First-principles data

With BLYP, we obtain for chalcopyrite CdSnAs2 [I-42d] an elastic constant C33 of 57.3 GPa, an elastic constant C44 of 28.8 GPa and an elastic constant C66 of 27.8 GPa.
With B3LYP, we obtain for B2 HfCo [Pm-3m] a spin moment of Hf of 0.27 μB and a spin moment of Co of 1.62 μB.
Calculations on KEuPSe4 [P21/m] with r2SCANh yield a formation energy of -1.19 eV per atom.
With r2SCAN0, we obtain for schafarzikite (FeSb₂O₄) a spin moment of Fe of 3.50 μB. Experimentally, FeSb2O4 (P42/mbc) has an ordered moment of 3.8 μB (for Fe, 4.2 K, neutron powder diffraction).
With vdW-DF3-opt2, we obtain for MnGa₄ [Im-3m] a formation energy of -0.18 eV per atom.
Calculations on Mn₂ZnAs₂ [P-3m1] with optB88-vdW yield a formation energy of 0.01 eV per atom.
With DFT-PBE, we obtain for rocksalt lanthanum monosulphide [Fm-3m] a formation energy of -2.17 eV per atom. In experiments on it, the formation enthalpy is -456 kJ/mol (298 K).
With vdW-DF3-opt2, we obtain for V₂CAs MAX phase a lattice constant a of 3.095 Å and a lattice constant c of 11.316 Å. Measurements on V2CAs (P63/mmc) find a = 3.11, c = 11.3 Å (MAX phase).